Computed values

According to MACE-MPA-0 (machine-learned potential), Cd1 Mg1 S3 Zn1 [P3m1] has a compression modulus of 72 GPa.

In the lab, unstrained ZrC (rock salt, Fm-3m) shows a bulk modulus of 223.1 GPa (single crystal, from stiffness constants). At the GGA-PBE level, ZrC [Fm-3m] (on the lattice of TaC) (remark: doubtful) shows a compression modulus of 396 GPa.

Experiment gives InP (cubic, F-43m) a bulk modulus of 71 GPa. At the WC level, wurtzite indium phosphide shows a compression modulus of 65 GPa.

According to SevenNet-l3i5 (machine-learned potential), PrSmO3 [P2/m] has a compression modulus of 124 GPa.

According to PET-OMat-S (machine-learned potential), Ge1 Mo1 Si3 V1 [Amm2] has a compression modulus of 172 GPa.

At the PET-OMAD-S (machine-learned potential) level, sodium bismuth sulfide (NaBiS$_{2}$) [Cmmm] shows a compression modulus of 43 GPa.

In experiments on Mg2Sn (Fm-3m), the bulk modulus is 41.66 GPa (298 K, adiabatic). At the r²SCAN level, antifluorite magnesium stannide [Fm$\bar{3}$m] shows a compression modulus of 46 GPa.

At the MACE-MPA-0 (machine-learned potential) level, Ge1 Hf2 O8 Si1 [I$\bar{4}$] shows a compression modulus of 223 GPa.

According to DFT-LDA, osmium trioxide (OsO$_{3}$) [Pm$\bar{3}$m] has a compression modulus of 270 GPa.

When SnTe (Fm-3m) is measured, the bulk modulus is 37.8 GPa (isotropic average of measured elastic constants). According to r²SCAN, β-tin telluride has a compression modulus of 44 GPa.

At the PET-OMAD-S+D3(BJ) (machine-learned potential) level, S5 Se1 Zn6 [P$\bar{4}$m2] shows a compression modulus of 79 GPa.

At the PET-OMAD-S (machine-learned potential) level, Be1 Cd3 Se3 Te1 [P3m1] shows a compression modulus of 52 GPa.

According to PET-OMat-S (machine-learned potential), Al2SbAs [P-4m2] has a compression modulus of 57 GPa.

At the GGA-PBEsol level, PbHgTe2 [P4/mmm] (on the lattice of CdHgTe2) shows a compression modulus of 81 GPa.

At the GFN1-xTB (tight binding) level, C1 N8 Si5 [I$\bar{4}$] shows a compression modulus of 241 GPa.

At the PET-OMat-S (machine-learned potential) level, N5 Nb3 V2 [R$\bar{3}$m] shows a compression modulus of 276 GPa.

According to GGA-PBEsol, Na1 Nb1 S2 [P6$_{3}$/mmc] has a compression modulus of 84 GPa.

At the rigid-ion Morse (force field) level, Mg1 O4 Sr3 [P4/mmm] shows a compression modulus of 83 GPa.

At the SevenNet-l3i5 (machine-learned potential) level, Co1 Ru2 Sn1 [P4$_{2}$/mmc] shows a compression modulus of 214 GPa.

According to PET-OMat-S (machine-learned potential), As2 Ga1 In2 Sb1 [Cm] has a compression modulus of 46 GPa.

According to PET-OMat-S (machine-learned potential), Cd5Sn [R32] has a compression modulus of 42 GPa.

At the MACE-MPA-0 (machine-learned potential) level, Hg2 S1 Te2 Zn1 [P3m1] shows a compression modulus of 39 GPa.

According to PET-MAD-S 1.6 (machine-learned potential), Ga2 In1 P3 [P3m1] (on the lattice of InGa2As3) has a compression modulus of 45 GPa.

According to PET-MAD-S 1.6 (machine-learned potential), N6 Sc5 Y1 [C2/m] has a compression modulus of 183 GPa.

According to GGA-PBEsol, Ba1 O6 Sb1 Ta1 [F$\bar{4}$3m] has a compression modulus of 194 GPa.

Experimentally, Ge3 Sn1 Te4 (alloy, R3m) has a bulk modulus of 34 GPa (resonant ultrasound spectroscopy at room temperature). According to GGA-PBE, Ge3 Sn1 Te4 [R$\bar{3}$m] has a compression modulus of 46 GPa.

At the PET-MAD-S 1.6 (machine-learned potential) level, Sc2Hf2Al3 [P6/mmm] shows a compression modulus of 80 GPa.

At the PET-MAD-S 1.6 (machine-learned potential) level, Pt2 Ta1 Te8 Zr1 [P2/m] (remark: doubtful: it relaxed to a cell whose proportions differ from the given one's by over 8%) shows a compression modulus of 29 GPa.

At the GGA-PBE level, Pb3 S1 Sn3 Te5 [Pmmm] shows a compression modulus of 41 GPa.

At the MACE-MPA-0 (machine-learned potential) level, Cr3 N7 Zr4 [C2/m] shows a compression modulus of 219 GPa.

According to PET-MAD-S 1.6 (machine-learned potential), Pb3 Sn1 [P$\bar{4}$m2] has a compression modulus of 34 GPa.

According to MEAM (force field), Co4 Fe1 Ni3 [P$\bar{4}$m2] has a compression modulus of 203 GPa.